{"compound": "Nb2TiZr2N5", "space_group": "R3m", "method": "MACE-MPA-0 (machine-learned potential)", "volume per atom [Å³ per atom]": 11.2}
{"compound": "Al1 La1 O6 Ru2", "space_group": "R3, #146", "method": "SevenNet-0 (machine-learned potential)", "volume per atom [Å³ per atom]": 11.3}
{"compound": "Cd2 Hg2 Se5 Zn1", "space_group": "I-4m2, #119", "method": "Stillinger-Weber (force field)", "volume per atom [Å³ per atom]": 26.8}
{"compound": "ilmenite-type zinc tin trioxide", "space_group": "R-3, #148", "method": "PET-OMat-S (machine-learned potential)", "volume per atom [Å³ per atom]": 11.9}
{"compound": "Ce1 O1 P1 Pt1", "space_group": "P4/nmm, #129", "method": "r2SCAN", "volume per atom [Å³ per atom]": 16.4}
{"compound": "MgHg5S2Te4", "space_group": "P3m1", "system": "+2.4% biaxial strain in the (0001) plane", "method": "LDA", "volume per atom [Å³ per atom]": 31.1}
{"compound": "HgSe (mercury(II) selenide)", "space_group": "R3m, #160", "method": "Stillinger-Weber (force field)", "volume per atom [Å³ per atom]": 28.2, "measured": "HgSe (F-43m): volume = 28.15 Å³/atom (diffraction)"}
{"compound": "Ti2 W3", "space_group": "R-3m, #166", "method": "EAM (force field)", "volume per atom [Å³ per atom]": 16.7}
{"compound": "Cd2 Hg2 Se1 Te3", "space_group": "Ima2, #46", "method": "PET-OMat-S (machine-learned potential)", "volume per atom [Å³ per atom]": 35.1}
{"compound": "Ni1 O3 Sc1", "space_group": "Pnma, #62", "system": "ferromagnetic (010) planes stacked antiferromagnetically", "method": "r2SCAN", "volume per atom [Å³ per atom]": 9.6}
{"compound": "As1 Cu3 Te4", "space_group": "Pmn21, #31", "system": "+1.5% equibiaxial strain in (001)", "method": "PET-OMat-S (machine-learned potential)", "volume per atom [Å³ per atom]": 27.7}
{"compound": "Ce2 Cl5 N2", "space_group": "Cmmm, #65", "system": "under an applied pressure of 1 GPa", "method": "optB88-vdW", "remark": "doubtful: the run may have ended in a false, metastable or unconverged electronic or spin state", "volume per atom [Å³ per atom]": 26.4}
{"compound": "C1 Ga1 Hf1 Ta1", "space_group": "P-3m1, #164", "method": "r2SCAN", "volume per atom [Å³ per atom]": 15.1}
{"compound": "O6 Ru1 Ta1 Ti1", "space_group": "P42nm, #102", "system": "-1.5% equibiaxial strain in (001)", "method": "PET-OMat-S (machine-learned potential)", "volume per atom [Å³ per atom]": 11.1}
{"compound": "Sn2Te2Se", "space_group": "Cmc21", "method": "PET-MAD-S 1.6 (machine-learned potential)", "volume per atom [Å³ per atom]": 30.7}
{"compound": "SnF4 (stannic fluoride)", "space_group": "C2/c, #15", "method": "rVV10", "volume per atom [Å³ per atom]": 12.0, "measured": "SnF4 (I4/mmm): volume = 13.01 Å³/atom (diffraction)"}
{"compound": "F8 Mg1 O2 V2", "space_group": "C2/m, #12", "system": "-2% equibiaxial strain in (001)", "method": "PET-OMAD-S+D3(BJ) (machine-learned potential)", "volume per atom [Å³ per atom]": 13.6}
{"compound": "VSe (vanadium(II) selenide)", "space_group": "Cmcm, #63", "method": "PBEsol", "volume per atom [Å³ per atom]": 16.8, "measured": "VSe (P63/mmc): volume = 16.59 Å³/atom (diffraction)"}
{"compound": "C17H13F3O5S", "space_group": "P-1, #2", "system": "under an applied pressure of 1 GPa", "method": "CHGNet 0.3.0+D3(BJ) (machine-learned potential)", "volume per atom [Å³ per atom]": 8.9, "measured": "C17H13F3O5S (P-1) at ambient pressure: volume = 10.85 Å³/atom (273 K, diffraction)"}
{"compound": "Cd2 Hg3 S6 Zn1", "space_group": "Cm, #8", "method": "Stillinger-Weber (force field)", "volume per atom [Å³ per atom]": 24.1}
{"compound": "rhombohedral LaGaO3", "space_group": "R-3c", "method": "MACE-MPA-0 (machine-learned potential)", "volume per atom [Å³ per atom]": 12.1, "measured": "volume = 11.91 Å³/atom (diffraction)"}
{"compound": "CuAgSi4Sb6", "space_group": "Cm", "method": "SevenNet-0 (machine-learned potential)", "volume per atom [Å³ per atom]": 28.0}
{"compound": "O12 Sr4 Ti1 Zr3", "space_group": "P4/mmm, #123", "system": "under an applied pressure of 2 GPa", "method": "r2SCAN", "volume per atom [Å³ per atom]": 13.6}
{"compound": "Al1 Cu2 Fe4 Hf4 In3 Rh2", "space_group": "Fmm2, #42", "method": "HSE06", "remark": "not the ground state; doubtful", "volume per atom [Å³ per atom]": 16.5}
{"compound": "Sr3Zn4Si2", "space_group": "C2/m", "system": "+0.75% biaxial strain in the (001) plane", "method": "PBEsol", "volume per atom [Å³ per atom]": 23.6}
{"compound": "In2Si2O7", "space_group": "C2/m", "method": "MACE-MPA-0 (machine-learned potential)", "volume per atom [Å³ per atom]": 12.4, "measured": "volume = 11.89 Å³/atom (300 K, diffraction)"}
{"compound": "LiCdBr3", "space_group": "C2/m", "method": "rev-vdW-DF2", "volume per atom [Å³ per atom]": 29.3}
{"compound": "Ba1 F1 Sc1 Si1", "space_group": "P4/nmm, #129", "method": "r2SCAN", "volume per atom [Å³ per atom]": 25.2}
{"compound": "CoNiIn12", "space_group": "I4/mmm", "system": "-0.75% biaxial strain in the (110) plane", "method": "PBEsol", "volume per atom [Å³ per atom]": 22.5}
{"compound": "Fe1 Ni1 Pd1 Pt1", "space_group": "Pmm2, #25", "system": "-1.2% equibiaxial strain in (100)", "method": "EAM (force field)", "volume per atom [Å³ per atom]": 12.8}
{"compound": "Ga2 Mg1 Mn1 Ru4", "space_group": "Immm, #71", "method": "PBEsol", "volume per atom [Å³ per atom]": 13.5}
{"compound": "C5H6IN3O2", "space_group": "P212121, #19", "system": "under an applied pressure of 1 GPa", "method": "rVV10", "volume per atom [Å³ per atom]": 11.3, "measured": "C5H6IN3O2 (P212121) at ambient pressure: volume = 12.28 Å³/atom (173 K, diffraction)"}